Computed values

SevenNet-0 (machine-learned potential) gives Al5NiLa3 (space group #189) (remark: without LO-TO splitting) a highest-frequency Γ mode without LO–TO splitting of 248 1/cm. r2SCAN meta-GGA predicts that Ga4InN5 (space group #160) has a lowest zone-centre optic mode frequency (negative when imaginary) of 67.93 1/cm, a mean κ_lat (T = 300 K) of 78.60 W m-1 K-1, a κ_lat ⊥ c at 300 K of 95.86 W m-1 K-1 and a lattice thermal conductivity (κxx + κyy + κzz)/3 at 300 K with one isotope per element of 90.70 W m-1 K-1. Measurements on Ga4InN5 (alloy, P63mc) find a thermal conductivity of 4.7 W/(m K) (film, doped, 125 nm, along c, 295 K, time-domain thermoreflectance). r2SCAN meta-GGA predicts that Li3MgZn6Al2 (space group R3m) has an electronic density of states near the Fermi level (within about 0.4 eV) of 0.224 states/eV per atom and a max. Γ phonon freq. (computed cell) of 382.2 1/cm. DFT-LDA predicts that Ir4EuSrGe4 (space group #65) has a magnetic moment of 0.69 μB per atom. r2SCAN meta-GGA gives SnSi4C5 (space group #160) a calculated min. direct gap of 2.430 eV. AM05 predicts that hcp aluminum has a V/N of 16.0 Å³/atom. Experimentally, Al (Fm-3m) has a volume of 16.41 Å³/atom (diffraction). EAM (force field) gives MoNiCu (space group P-6m2) a lowest zone-centre optic mode frequency (negative when imaginary) of -42.11 1/cm. HISS predicts that TiMoN (space group P4/nmm) has a c33 of 557.2 GPa, a c44 of 139.6 GPa, a ν (Hill average) of 0.261, an isotropic aggregate VP of 8.255 km/s, a vt (polycrystal) of 4.692 km/s and a θD^el of 688.4 K. PET-OMAD-S (machine-learned potential) gives Cu2IrHf (space group #123) a V/N of 14.2 Å³/atom. GGA-PBEsol gives SnV3C2Ge2 (space group Pmm2) a lowest zone-centre optic mode frequency (negative when imaginary) of -45.66 1/cm. r2SCAN+D3(BJ) gives GaAgCl3Br (space group #1) an electron effective mass of 0.52 m_e. r2SCAN meta-GGA gives Co3Si (space group #194) (+1.2% uniaxial deformation along [0001]) a V/N of 10.2 Å³/atom. r2SCAN meta-GGA predicts that TiHfSi (space group #129) has a ρλ figure of merit for c-axis transport of 21.86 10⁻¹⁶ Ω m². MS-B86bl gives Ga4NSbPAs (space group I-4) a heat of formation of -0.13 eV per atom. GGA-PBEsol predicts that SnHgNa2Se4 (space group #82) has a V/N of 30.4 Å³/atom. CAM-B3LYP predicts that Sn2TiS2Se4 (space group P-3m1) (+3% biaxial strain in the (0001) plane, other dimensions held) has a calculated min. direct gap of 3.558 eV. r2SCAN+SOC predicts that BePb4SSe4 (space group R3m) has a heat of formation of -0.44 eV per atom. r2SCAN meta-GGA predicts that GaCoOsHf (space group #216) (using the HfFeCoGa cell parameters) has a calculated VBM–CBM gap of 0.00 eV. HSE06 hybrid DFT predicts that Au2RbCs3P2 (space group #6) ((001) biaxial strain, ε = -1.5%) has a calculated VBM–CBM gap of 1.28 eV. GGA-PBEsol predicts that Al4In4NAs7 (space group #160) (2 GPa) has a lowest zone-centre optic mode frequency (negative when imaginary) of 24.77 1/cm. N12 gives InV2 (space group #139) ((001) biaxial strain, ε = -1%) a lowest zone-centre optic mode frequency (negative when imaginary) of 153.0 1/cm. r2SCAN+rVV10 predicts that Al5Rh (space group #189) has a V/N of 14.8 Å³/atom. GGA-PBEsol predicts that Pd2Si (space group Immm) (remark: without LO-TO splitting) has a highest-frequency Γ mode without LO–TO splitting of 308 1/cm. HSE06 hybrid DFT predicts that AlInSrGe2 (space group #156) has a V/N of 25.1 Å³/atom. HSE12s gives Cu4Li3NaS4 (space group #12) (remark: doubtful: this method may have relaxed the cell to another structure than the given one) a V/N of 15.2 Å³/atom. PET-MAD-S 1.6 (machine-learned potential) gives V2ZrHfSi2 (space group #107) a c44 of 100.2 GPa and a ν (Hill average) of 0.284. GGA-PBEsol predicts that Bi2Te2O7 (space group C2/m) (-1% uniaxial strain along [100]) (remark: without LO-TO splitting) has a highest-frequency Γ mode without LO–TO splitting of 677 1/cm. GGA-PBEsol gives V6Nb (space group R-3) (on the lattice of Ta6Nb) a lowest zone-centre optic mode frequency (negative when imaginary) of 27.78 1/cm. GGA-PBEsol gives Al3InAs4 (space group #156) a heat of formation of -0.35 eV per atom. SevenNet-l3i5 (machine-learned potential) gives NbB4 (space group #194) (remark: without LO-TO splitting) a highest-frequency Γ mode without LO–TO splitting of 932 1/cm. vdW-DF2 gives scandium nitride (space group #187) a lowest zone-centre optic mode frequency (negative when imaginary) of -196.4 1/cm. GGA-PBEsol gives GaLiNiCa (space group #160) (remark: without LO-TO splitting) a highest-frequency Γ mode without LO–TO splitting of 404 1/cm.